Task: estimate the DFT (LDA) result for HfSnO4 (Cmmm) (remark: without LO-TO splitting).
Answer: top optical phonon 778 cm-1

Q: What does optB88-vdW give for delafossite CuInO2 (remark: without LO-TO splitting)?
A: The top optical phonon is 622 cm-1.
In the lab, it shows a highest zone-centre phonon of 678 cm⁻¹ (3-layer polytype, powder, Raman).

Task: estimate the DFT (PBE) result for zabuyelite (Li2CO3) (under biaxial strain of -2.25% in the (100) plane) (remark: without LO-TO splitting).
Answer: top optical phonon 1460 cm-1
In the lab, unstrained Li2CO3 (C2/c) shows a highest zone-centre phonon of 1468 cm⁻¹ (powder, ATR infrared spectroscopy).

Task: estimate the DFT (PBE) result for Cd2SSe (P-4m2) (ε_[100] = -2%, uniaxial) (remark: without LO-TO splitting).
Answer: top optical phonon 241 cm-1

Task: estimate the DFT (PBEsol) result for Ti2Si3C5 (P3m1) (at 5 GPa) (remark: without LO-TO splitting).
Answer: top optical phonon 874 cm-1

Q: What does DFT (PBE) give for SrCuN (P6_3/mmc) (remark: without LO-TO splitting)?
A: The top optical phonon is 263 cm-1.

Task: estimate the DFT (PBE) result for ScIn3N4 (Pm-3m) (under biaxial strain of -4.5% in the (001) plane) (remark: without LO-TO splitting).
Answer: top optical phonon 581 cm-1

Task: estimate the PET-OMAD-S (machine-learned potential) result for In2AlN2Sb (P3m1) (remark: without LO-TO splitting).
Answer: top optical phonon 540 cm-1